Benchmark for dhcp Nd (P63/mmc)

Density: experiment: 7.008 g/cm³ (dhcp, 297 K); 7 g/cm³ (hex); 6.9 g/cm³ (double hexagonal close packed, pycnometry) | calculated: r2SCAN 6.73 g/cm³
Young's modulus: experiment: 41.4 GPa (hexagonal) | calculated: r2SCAN 45 GPa
Volume: experiment: 34.18 Å³/atom (diffraction) | calculated: r2SCAN 35.6 Å³/atom